monoclinic As2GaNaSr4Te3 (C2/c, #15) was studied in r²SCAN+rVV10, where its G equals 25 GPa and its modulus of elasticity in tension equals 62 GPa. TaRuTe4 (Pmn21) was studied in r2SCAN, where its crystal density equals 8.04 g cm⁻³, its decomposition energy ΔEd (compound minus competing phases) equals 17 meV atom⁻¹, its atomisation energy per atom equals 4.28 eV atom⁻¹ and its total DOS at the Fermi energy equals 0.42 per eV per atom. Within r2SCAN, the (114) surface of tetragonal CaHgMo2O8 (calcium mercury molybdenum oxide) (I-4, #82) is found to have an E_surf of 0.56 J m-2. Measurements on YHg2 (P6/mmm) find a volume of 23.23 Å³/atom (diffraction). Within r2SCAN, hexagonal intermetallic YHg2 (P6/mmm, #191) is found to have a cell volume per atom of 23.8 A^3/atom. Within HSE06, CaGe4O9 (C2) is found to have a calculated VBM–CBM gap of 5.10 eV. hexagonal LiCdAlF6 (lithium cadmium aluminum fluoride) (P6322, #182) was studied in vdW-DF-cx, where its crystal density equals 4.15 g cm⁻³ and its decomposition energy ΔEd (compound minus competing phases) equals 14 meV atom⁻¹. rhombohedral RbDySe2 (rubidium dysprosium selenide) (R-3m, #166) was studied in r²SCAN+rVV10, where its formation energy equals -2.04 eV atom⁻¹. monoclinic Ag8Cd3MnS4Sn4Te12 (Pm, #6) was studied in r²SCAN+rVV10, where its G equals 13 GPa and its modulus of elasticity in tension equals 35 GPa. Within r2SCAN, tetragonal intermetallic Pd17Tl7 (P4/mmm, #123) is found to have a crystal density of 13.26 g cm⁻³, a decomposition energy ΔEd (compound minus competing phases) of 45 meV atom⁻¹, an atomisation energy per atom of 3.72 eV atom⁻¹ and a total DOS at the Fermi energy of 0.40 per eV per atom. cubic intermetallic PtCd4 (Im-3m, #229) was studied in r2SCAN, where its crystal density equals 8.87 g cm⁻³, its decomposition energy ΔEd (compound minus competing phases) equals -12 meV atom⁻¹, its atomisation energy per atom equals 2.26 eV atom⁻¹ and its total DOS at the Fermi energy equals 0.23 per eV per atom. α-Bi2O7Sn2 (Cc, #9) was studied in DD-r²SCANH with spin-orbit coupling, where its Eg^dir − Eg (DD-r2SCANH) equals 0.03 eV. Experiment gives Cu2Se (phase not stated) a cohesive energy of 3.34 eV per atom (heats of formation). Experiment gives Cu2Se (α, Fm-3m) a density of 7.1 g/cm³. Within r2SCAN, monoclinic Cu2Se (copper selenide) (P21/c, #14) is found to have a crystal density of 6.64 g cm⁻³ and an atomisation energy per atom of 3.57 eV atom⁻¹. Within HSE06, ScCo2Al (Fm-3m) is found to have a calculated VBM–CBM gap of 0.00 eV. monoclinic FeSe2 (iron selenide) (P21/c, #14) was studied in r²SCAN+rVV10, where its magnetic moment equals 0.00 Bohr magnetons per atom. Within r²SCAN+rVV10, orthorhombic ordered Mg0.75Cd0.25S (Pmn21, #31) is found to have a crystal density of 2.83 g cm⁻³, a decomposition energy ΔEd (compound minus competing phases) of 36 meV atom⁻¹ and an atomisation energy per atom of 3.81 eV atom⁻¹. The (010) surface of AgHg2BS4 (Pmn21) was studied in r2SCAN, where its E_surf equals 0.23 J m-2.